Calculated properties

monoclinic Ag₂CdSiSe₂Te₂ (C2, #5), boron on the silicon site, substitution level 1/4 by r2SCAN → lattice constant a 13.61 Å, lattice constant b 6.005 Å, lattice constant c 5.989 Å, mean distance from the doped site to its 4 nearest neighbours 2.197 Å, change in volume per atom -2.591 %
cubic Cu₆InO₈Cl (Fm3̄m, #225) by r2SCAN → lattice constant a 9.088 Å; vs observed: a = 9.166 Å (powder)
MgTa2S4 (Imm2), P substituting for S (4-fold site), 1 in 20 by r2SCAN → lattice constant a 3.356 Å, lattice constant b 13.35 Å, lattice constant c 5.759 Å, mean distance from the doped site to its 4 nearest neighbours 2.490 Å, change in volume per atom 0.531 %
NiAs-type TiSe (P6₃/mmc, #194), cadmium on the titanium site, substitution level 1/18 by r2SCAN → lattice constant a 3.507 Å, lattice constant c 6.652 Å, mean distance from the doped site to its 6 nearest neighbours 2.722 Å, change in volume per atom 3.250 %
trigonal In₃P₂Sb (P3m1, #156) by r2SCAN → lattice constant a 4.315 Å, lattice constant c 21.39 Å
tetragonal YbFe₄Ge₂ (P4₂/mnm, #136) by PBEsol → lattice constant a 7.062 Å, lattice constant c 3.776 Å, density 9.552 g/cm³, mean distance to the nearest neighbour 2.408 Å, shortest distance between two atoms 2.316 Å; vs observed: a = 7.228, c = 3.876 Å (diffraction)
cubic Ba₂HfZrO₆ (Fm3̄m, #225) by PBEsol → lattice constant a 8.328 Å, density 7.363 g/cm³, mean distance to the nearest neighbour 2.248 Å, mean distance from Ba to its 12 nearest neighbours 2.945 Å
tetragonal ZrNi₂Si₂ (I4/mmm, #139), molybdenum on the zirconium site, substitution level 1/5 by r2SCAN → lattice constant a 3.686 Å, lattice constant c 9.785 Å, mean distance from the doped site to its 16 nearest neighbours 2.945 Å, change in volume per atom -1.958 %
Mn₂NiO₈, technetium on the manganese site in a sheet, substitution level 1/6 by r2SCAN → lattice constant a 4.998 Å, height between the outermost atoms 6.715 Å, mean distance from the doped site to its 4 nearest neighbours 1.716 Å, change in area per atom 2.332 %
tetragonal YPdZnGe₂ (I4̄m2, #119) by r2SCAN → lattice constant a 4.095 Å, lattice constant c 10.72 Å
Hf2O (Pnnm) by r2SCAN → lattice constant a 5.074 Å, lattice constant b 5.701 Å, lattice constant c 3.160 Å
monoclinic RbSb₂ (C2/m, #12) by PBEsol → lattice constant a 13.87 Å, lattice constant b 4.170 Å, lattice constant c 8.476 Å, density 4.600 g/cm³, mean distance to the nearest neighbour 3.150 Å, β of the conventional cell 104.3 °; vs observed: a = 14.03, b = 4.14, c = 8.557 Å (single crystal, single-crystal X-ray diffraction, on the paper's own axes)